DFT results

revPBE+D3 predicts that orthorhombic barium nickel tetrafluoride (Cmc21) has a spin moment of Ni of 1.60 μB. Experimentally, BaNiF4 (Cmc21) has an ordered moment of 1.96 μB (for Ni, 4.2 K, powder neutron diffraction).

HSEsol gives Ni2MnIn (Fm-3m) a spin moment of Ni of 0.93 μB and a spin moment of Mn of 4.15 μB. In the lab, it shows an ordered moment of 0.34 μB (for Ni, 15 K, XMCD) and an ordered moment of 3.7 μB (for Mn, 15 K, XMCD).

r2SCAN0 predicts that Ni3S4 (Fd-3m) has a spin moment of Ni of 1.62 μB.

r2SCAN+D3 gives Ni3S2 (R32) a spin moment of Ni of 0.00 μB.

HSE06 hybrid DFT gives Heusler Ni2TiGa (Fm-3m) a spin moment of Ni of 0.22 μB and a spin moment of Ti of 0.18 μB.

HSE06 hybrid DFT gives LaNiO2 (P4/mmm) a spin moment of Ni of 1.11 μB.

r2SCANh gives Heusler Ni2MnSn (Fm-3m) a spin moment of Ni of 0.32 μB and a spin moment of Mn of 4.05 μB.

vdW-DF3-opt2 predicts that 1T-NiTe2 (P-3m1) has a spin moment of Ni of 0.00 μB.

revTPSS gives Ni2TiAl (Fm-3m) a spin moment of Ni of 0.00 μB.

HSE06+D3 predicts that ilmenite NiTiO3 (R-3) (remark: D3 may have made this false) has a spin moment of Ni of 1.70 μB. Measurements on it find an ordered moment of 2.25 μB (powder, for Ni, neutron diffraction).

r2SCAN meta-GGA predicts that Ba3NiSb2O9 (P63mc) has a spin moment of Ni of 1.62 μB.

optB86b-vdW predicts that trirutile nickel tantalate has a spin moment of Ni of 1.53 μB. In the lab, NiTa2O6 (P42/mnm) shows an ordered moment of 1.93 μB (tri-rutile, for Ni, 2 K, neutron powder diffraction).

vdW-DF-cx predicts that Ni2Mo3O8 (P63mc) has a spin moment of Ni of 1.44 μB. Measurements on it find an ordered moment of 1.1 μB (hexagonal, polar honeycomb M2Mo3O8 type, single crystal, for Ni, 2 K, single-crystal neutron diffraction).

r2SCANh gives cubic Ni2MnGa (Fm-3m) a spin moment of Ni of 0.97 μB and a spin moment of Mn of 3.96 μB. When Ni2MnGa (Fm-3m) is measured, the ordered moment is 0.24 μB (L2_1, for Ni, extrapolated to 0 K, polarised neutron scattering) and the ordered moment is 2.74 μB (L2_1, for Mn, extrapolated to 0 K, polarised neutron scattering).

HSE06 hybrid DFT predicts that perovskite potassium trifluoronickelate (Pm-3m) has a spin moment of Ni of 1.75 μB. Experimentally, it has an ordered moment of 1.9 μB (perovskite, for Ni, neutron diffraction).

r2SCANh predicts that rhombohedral nickel monosulfide has a spin moment of Ni of 1.08 μB. In experiments on NiS (phase not stated), the ordered moment is 1.7 μB (for Ni, antiferromagnetic phase, absolute moment).

optB88-vdW predicts that orthorhombic lithium nickel phosphate (Pnma) has a spin moment of Ni of 1.55 μB. Measurements on it find an ordered moment of 2.2 μB (olivine, for Ni).

r2SCAN0 predicts that monoclinic TaNi3 (P21/m) has a spin moment of Ni of 0.96 μB.

PBE+D3 gives CdCl2-type nickel dichloride (remark: D3 may have made this false) a spin moment of Ni of 1.47 μB. Measurements on it find an ordered moment of 2.11 μB (CdCl2 type, for Ni).

r2SCAN0 gives Ni3V2O8 (Cmce) a spin moment of Ni of 1.74 μB. Experiment gives Ni3V2O8 (Cmce) an ordered moment of 2.4 μB (single crystal, for Ni, 0.1 K, single-crystal neutron diffraction).

optB88-vdW predicts that cubic MgNi3C (Pm-3m) has a spin moment of Ni of 0.00 μB.

rev-vdW-DF2 gives Ni2TiIn (Fm-3m) a spin moment of Ni of 0.00 μB and a spin moment of Ti of 0.00 μB.

r2SCAN meta-GGA predicts that CdCl2-type nickel diiodide has a spin moment of Ni of 1.43 μB. In experiments on it, the ordered moment is 1.6 μB (for Ni, 4.2 K, neutron diffraction).

RPBE gives LaNi12B6 (Cmc21) a spin moment of Ni of 0.00 μB.